Simulation summary

Task: estimate the DFT (PBEsol) result for hexagonal Ti12In2TlSn [P-6m2] (under uniaxial strain of +2.25% in the [0001] direction).
Answer: atomic volume 17.7 Å^3/atom

Task: estimate the RPBE result for Ga3Al3AsP5 [P1].
Answer: calculated E_g^dir 1.741 eV

Q: What does MEAM (force field) give for rhombohedral FeCoNi6 [R-3m]?
A: The single-crystal elastic constant C11 is 309.6 GPa, the single-crystal elastic constant C12 is 147.6 GPa, the single-crystal elastic constant C13 is 83.25 GPa, the single-crystal elastic constant C33 is 371.1 GPa and the single-crystal elastic constant C44 is 20.72 GPa.

Task: estimate the DFT (PBE) result for orthorhombic BaSrZr2O6 [Imm2] (under uniaxial strain of +2.4% in the [001] direction).
Answer: maximum distance from Ba to its first-shell neighbors 3.357 angstrom and average strain perpendicular to the loading direction -0.620 %

Q: What does BLYP give for rhombohedral YSc3In3N7 [R3m]?
A: The calculated E_gap is 0.89 eV.

Q: What does GLLB-SC give for orthorhombic Na2SiO3 [Cmc2_1] (remark: doubtful)?
A: The harmonic mean of the directional hole effective masses is 3.491 mₑ.

Q: What does PET-OMat-S (machine-learned potential) give for cubic CaF2 [Fm-3m] (remark: without LO-TO splitting)?
A: The ω_max(Γ) is 306 cm-1.
In experiments on it, the highest zone-centre phonon is 320 cm⁻¹ (fluorite, Raman spectroscopy).

Q: What does DFT (r2SCAN) give for orthorhombic ordered W0.5Mo0.5N [Imm2] (under uniaxial strain of -2% in the [100] direction)?
A: The a is 2.806 angstrom, the b-axis lattice constant is 5.772 angstrom, the c is 4.979 angstrom, the theoretical density is 12.68 g/cm^3, the mean nearest-neighbor separation is 2.162 angstrom and the shortest Mo–X distance (X in the first shell) is 2.172 angstrom.

Task: estimate the GLLB-SC result for trigonal Cd2Zn2S3Se [P3m1].
Answer: m_e* 0.16 mₑ

Q: What does r²SCANh give for rhombohedral IrCo3GeSi3 [R3] (under uniaxial strain of +3% in the [11-20] direction) (remark: doubtful: the step to a band edge, which was taken from another method's bands, may not hold here)?
A: The calculated E_gap is 0.17 eV.

Q: What does PBE+D3 give for AuSbSSe [R3m] (at 2 GPa) (remark: doubtful)?
A: The harmonic mean of the directional hole effective masses is 0.554 mₑ.

Task: estimate the DFT (PBE) result for tetragonal Ba2CuTlO5 [P4/mmm] (biaxially strained by +3% in the (001) plane).
Answer: strain energy per atom 11.51 meV/atom and average in-plane stress (tensile positive) 3.630 GPa

Task: estimate the PW91 result for monoclinic Pb3Hf2TiO9 [Pm] (remark: doubtful).
Answer: harmonic mean of the directional hole effective masses 0.563 mₑ

Q: What does DFT (PBE) give for trigonal CSi3 [P3m1] (under uniaxial strain of -2.4% in the [0001] direction)?
A: The atomic volume is 14.9 Å^3/atom.

Q: What does DFT (PBE) give for orthorhombic BaSrTiSnO6 [Pmmm] (2.5 GPa)?
A: The harmonic mean of the directional hole effective masses is 1.190 mₑ.

Task: estimate the DFT (PBEsol) result for rhombohedral ordered Mg0.5Cd0.5Te [R3m] (biaxially strained by -3% in the (0001) plane) (remark: without LO-TO splitting).
Answer: ω_max(Γ) 262 cm-1

Q: What does SevenNet-l3i5 (machine-learned potential) give for tetragonal CaPbSn2O6 [P4mm]?
A: The ΔH_f is -1.73 eV atom⁻¹.

Task: estimate the PET-OMat-S (machine-learned potential) result for tetragonal Bi2FeAlO6 [P4/mmm] (12 GPa).
Answer: atomic volume 10.5 Å^3/atom

Q: What does DFT (PBE) give for monoclinic LiAgNi2O4 [P2/m]?
A: The a is 5.250 angstrom, the b-axis lattice constant is 2.936 angstrom, the c is 5.353 angstrom, the theoretical density is 6.157 g/cm^3, the mean nearest-neighbor separation is 2.010 angstrom and the lattice angle β of the conventional cell is 104.5 °.

Q: What does WC give for orthorhombic NaYZr2O6 [Amm2]?
A: The calculated E_gap is 3.37 eV.

Q: What does DFT (PBEsol) give for monoclinic CdHg2Zn3S6 [Cm]?
A: The m_e* is 0.10 mₑ.

Task: estimate the PBEsol+D3 result for cubic perovskite AlBiO3 [Pm-3m] (at 2.5 GPa) (remark: doubtful).
Answer: harmonic mean of the directional hole effective masses 1.259 mₑ

Q: What does PET-OMat-S (machine-learned potential) give for rhombohedral Cs4HfSnCl12 [R-3m] (biaxially strained by +1.5% in the (10-10) plane)?
A: The strain energy per atom is 0.743 meV/atom and the average in-plane stress (tensile positive) is 0.218 GPa.

Q: What does DFT (r2SCAN) give for monoclinic MoTiCN [Pm] (in the CrTiCN lattice)?
A: The mean nearest-neighbor separation is 2.051 angstrom and the Mo-site bond length averaged over the 6 nearest neighbours is 2.146 angstrom.

Q: What does MEAM (force field) give for L10 FePd [P4/mmm] (5 GPa)?
A: The min. optical phonon freq. at Γ (imag. as negative) is 138.0 cm-1.

Task: estimate the PET-OMat-S (machine-learned potential) result for tetragonal WGeSi [I4mm].
Answer: min. optical phonon freq. at Γ (imag. as negative) 173.3 cm-1

Q: What does revPBE give for cubic CsTlCl3 [Pm-3m]?
A: The mean density of states in a window of roughly ±0.2 eV centred on E_F is 0.214 states/eV per atom.

Q: What does MACE-MPA-0 (machine-learned potential) give for trigonal NbAlN [P31m]?
A: The single-crystal elastic constant C44 is 69.09 GPa.

Task: estimate the PBE+D3(BJ) result for InGaTe2 [P-6m2].
Answer: atomic volume 32.6 Å^3/atom

Q: What does DFT (r2SCAN) give for Bi2V4O11 [C2/m]?
A: The maximum spin magnetic moment on a single atom is 1.090 μB.

Task: estimate the PET-OMat-S (machine-learned potential) result for tetragonal MnNi2Sb [P4_2/mmc] (remark: not the ground state).
Answer: polycrystalline transverse sound velocity 1.887 km s⁻¹ and Debye temperature derived from elastic moduli 261.0 K

Task: estimate the GLLB-SC result for Ga2AlN3 [Cmc21] (-2.4% biaxial strain in the (001) plane).
Answer: calculated E_g^dir 4.351 eV
Measurements on Ga2AlN3 (alloy, P63mc) find a band gap of 4.09 eV (film, photoluminescence peak).